First-principles data

Task: estimate the WC result for the (100) surface of rutile GeO2 (P42/mnm) (11.2 Å film).
Answer: conduction band minimum below the vacuum level 6.61 eV

Task: estimate the r²SCAN+D3(BJ) result for monoclinic In2GaAlAs3P (010) (Cm) (10.3 Å film).
Answer: conduction band minimum below the vacuum level 4.17 eV

Task: estimate the HSE06@PBE result for monoclinic KO3Cl (010) (11.2 Å film).
Answer: conduction band minimum below the vacuum level 0.90 eV

Task: estimate the r2SCAN result for 2H-AlP (10-10) (10.0 Å film).
Answer: conduction band minimum below the vacuum level 3.74 eV

Task: estimate the HSE06 result for a freestanding sheet of hexagonal Al2SeS (P63mc) (1 layer).
Answer: conduction band minimum below the vacuum level 3.74 eV

Experiment gives Te (P3121) an electron affinity of 4.6 eV.
Q: What does PBEsol give for the (0001) surface of trigonal Te (P3121) (11.9 Å film)?
A: The conduction band minimum below the vacuum level is 5.43 eV.

Task: estimate the LDA result for a (11-20) film of InBP2 (about 7 Å thick (on the ordered crystal's own axes), with As for the outermost P).
Answer: conduction band minimum below the vacuum level 4.56 eV

Task: estimate the HSE06 result for a freestanding sheet of Bi2Se3.
Answer: conduction band minimum below the vacuum level 4.88 eV

Task: estimate the PBEsol result for the (010) surface of TlBS3 (P21/c) (17.6 Å film).
Answer: conduction band minimum below the vacuum level 3.05 eV

Q: What does PBE+D3(BJ) give for a freestanding sheet of rhombohedral InGaSSe (R3m) (2 layers) (remark: doubtful)?
A: The conduction band minimum below the vacuum level is 4.95 eV.

Q: What does HSE06 give for a freestanding sheet of InGaO2 (remark: doubtful)?
A: The conduction band minimum below the vacuum level is 6.31 eV.

Experiment gives TiO2 (rutile, P42/mnm) an electron affinity of 3.9 eV (approximate).
Task: estimate the HSE06 result for the (101) surface of rutile TiO2 (P42/mnm) (5.0 Å film).
Answer: conduction band minimum below the vacuum level 4.00 eV

Task: estimate the PBE result for a (001) film of CsI (about 8 Å thick).
Answer: conduction band minimum below the vacuum level 1.47 eV

Q: What does PBE give for rhombohedral SnSiGe2 (11-20) (R3m) (8.4 Å film, hydrogen-capped)?
A: The conduction band minimum below the vacuum level is 3.63 eV.

Q: What does WC give for trigonal C2Si (11-20) (P3m1) (8.8 Å film)?
A: The conduction band minimum below the vacuum level is 4.86 eV.

Task: estimate the HSE06@PBE result for the (11-20) surface of AlBN2 (P3m1) (10.0 Å film).
Answer: conduction band minimum below the vacuum level 2.09 eV

Q: What does PBE give for rhombohedral LiBiO3 (11-20) (R-3c) (10.9 Å film)?
A: The conduction band minimum below the vacuum level is 7.21 eV.

Q: What does PBE0@PBE give for trigonal Ga2PAs (11-20) (P3m1) (7.8 Å film)?
A: The conduction band minimum below the vacuum level is 3.22 eV.

Q: What does PBE+D3(BJ) give for the (110) surface of CsCl-type CsH (Pm-3m) (21.8 Å film)?
A: The conduction band minimum below the vacuum level is 0.55 eV.

In the lab, InSe (layered, R3m) shows an electron affinity of 4.45 eV (few layers).
Task: estimate the HSE03 result for a freestanding sheet of rhombohedral InSe (R3m) (3 layers).
Answer: conduction band minimum below the vacuum level 4.42 eV

Q: What does PBEsol give for orthorhombic In2PBr (100) (Pmn21) (6.2 Å film)?
A: The conduction band minimum below the vacuum level is 4.36 eV.

As measured, BN (cubic, F-43m) has an electron affinity of -0.3 eV.
Q: What does LDA give for a sheet of BN (Fmm2) (2 layers)?
A: The conduction band minimum below the vacuum level is 2.10 eV.

Q: What does HSE06@PBE give for a sheet of WSSe (P-3m1) (3 layers) (remark: doubtful)?
A: The conduction band minimum below the vacuum level is 3.27 eV.

Q: What does PBEsol give for S_Se^0 (site 1 of 2) in a sheet of Hf3S4Se2 (27-atom cell) (remark: doubtful)?
A: The conduction band minimum below the vacuum level is 5.03 eV.

Task: estimate the LDA result for a freestanding sheet of monoclinic Pb5SnO6 (Pm) (2 layers) (remark: doubtful).
Answer: conduction band minimum below the vacuum level 2.60 eV

Q: What does HSE06@PBE give for wurtzite SiGe (11-20) (P63mc) (5.9 Å film, hydrogen-capped)?
A: The conduction band minimum below the vacuum level is 2.65 eV.

Task: estimate the rev-vdW-DF2 result for orthorhombic GeSc2SeTe3 (010) (Imm2) (8.8 Å film).
Answer: conduction band minimum below the vacuum level 4.29 eV

Task: estimate the TPSS result for orthorhombic SnSiO4 (100) (Pmn21) (7.4 Å film).
Answer: conduction band minimum below the vacuum level 5.70 eV

Q: What does rVV10 give for a freestanding sheet of monoclinic SnPtSe4 (P2/m) (1 layer)?
A: The conduction band minimum below the vacuum level is 4.84 eV.

Task: estimate the PBE+D3(BJ) result for a freestanding sheet of monoclinic WMoSe2Te2 (Pm) (2 layers) (remark: doubtful).
Answer: conduction band minimum below the vacuum level 3.77 eV

Q: What does PBEsol give for monoclinic HfZrO4 (100) (P21) (15.1 Å film)?
A: The conduction band minimum below the vacuum level is 3.79 eV.

Q: What does LDA give for a freestanding sheet of trigonal HfSSe (P3m1) (1 layer)?
A: The conduction band minimum below the vacuum level is 5.28 eV.